{"compound": "ordered CdS0.2Te0.8", "space_group": "Imm2", "method": "PET-OMat-S+D3(BJ) (machine-learned potential)", "Voigt–Reuss–Hill shear modulus [GPa]": 13.25, "polycrystalline Young's modulus (Hill) [GPa]": 35.99, "polycrystalline Poisson's ratio ν (Hill average)": 0.358, "longitudinal sound velocity v_l (polycrystalline) [km/s]": 3.258, "polycrystalline transverse sound velocity [km/s]": 1.533, "Θ_D (elastic) [K]": 160.9}
{"compound": "NiH3", "space_group": "R-3c", "method": "PBEsol", "average volume per atom [Å^3/atom]": 5.9}
{"compound": "Zn2Hg3SSe4", "space_group": "R3m", "method": "MACE-MPA-0 (machine-learned potential)", "elastic stiffness coefficient c44 [GPa]": 12.96, "polycrystalline Poisson's ratio ν (Hill average)": 0.352, "longitudinal sound velocity v_l (polycrystalline) [km/s]": 3.110, "polycrystalline transverse sound velocity [km/s]": 1.486, "Θ_D (elastic) [K]": 165.6}
{"compound": "Nb2V3Mo", "space_group": "R-3m", "system": "on the lattice of Nb2Cr3Mo", "method": "r2SCAN+rVV10", "theoretical band gap E_g [eV]": 0.00}
{"compound": "monoclinic Ba2BiTaO6", "system": "-1.5% uniaxial strain along [010]", "method": "GLLB-SC", "remark": "doubtful", "hole effective mass m_h* harmonically averaged over directions [m0]": 0.464}
{"compound": "TiSi3O8", "space_group": "P2/m", "system": "+1.5% biaxial strain in the (001) plane", "method": "PBEsol", "theoretical direct band gap [eV]": 1.197}
{"compound": "BaSrZr2As4O16", "space_group": "C2/m", "system": "+3.6% shear strain between [010] and [001]", "method": "revPBE0", "theoretical direct band gap [eV]": 6.308}
{"compound": "Al2Si4S11", "space_group": "P-1", "method": "r2SCAN+D3(BJ)", "theoretical band gap E_g [eV]": 2.20}
{"compound": "Mo2TaSe2Te4", "space_group": "P3m1", "system": "on the lattice of Mo2VSe2Te4", "method": "r2SCAN+rVV10", "electronic density of states near the Fermi level (within about 0.2 eV) [states/eV per atom]": 0.442}
{"compound": "Rb2TeCl4Br2", "space_group": "I4/mmm", "system": "+1.6% uniaxial strain along [110], other dimensions held", "method": "HSE06", "mean nearest-neighbour distance [Å]": 2.845, "shortest Te nearest-neighbour distance [Å]": 2.533, "longest center-to-vertex distance in the Te coordination polyhedron [Å]": 2.699}
{"compound": "SrCaMo2O8", "space_group": "I-4", "method": "BEEF-vdW", "conduction-band effective mass [m0]": 2.60}
{"compound": "Ge3SeTe2", "space_group": "Pmmn", "method": "TPSS", "hole effective mass m_h* harmonically averaged over directions [m0]": 0.161}
{"compound": "MgBeSi2As4", "space_group": "I-4", "system": "-1% biaxial strain in the (001) plane", "method": "HSE06", "theoretical direct band gap [eV]": 1.808, "hole effective mass m_h* harmonically averaged over directions [m0]": 0.276, "elastic strain energy [meV/atom]": 1.610, "mean biaxial stress (tension positive) [GPa]": -1.203}
{"compound": "CaZnSi", "space_group": "P6_3/mmc", "method": "optPBE-vdW", "average volume per atom [Å^3/atom]": 21.4}
{"compound": "C17H15NO4", "space_group": "P1", "system": "at 4.5 GPa", "method": "HSE06+D3", "average volume per atom [Å^3/atom]": 7.9, "measured": "C17H15NO4 (P1) at ambient pressure: volume 10.02 Å³/atom (293 K, diffraction)"}
{"compound": "Nb3ZnIn2", "space_group": "P4/mmm", "method": "r2SCAN+rVV10", "electronic density of states near the Fermi level (within about 0.2 eV) [states/eV per atom]": 0.400}